Simulation summary

[r2SCAN meta-GGA] 4H-SnS₂ in P6₃mc, hexagonal: calculated minimum direct band gap = 1.749 eV; vs experiment: SnS2 (P-3m1): smallest direct gap 2.88 eV (optical measurement)
[DFT (PBE)] InAlGa₂O₆ in R3, rhombohedral, -3% (0001) biaxial strain: calculated minimum direct band gap = 2.797 eV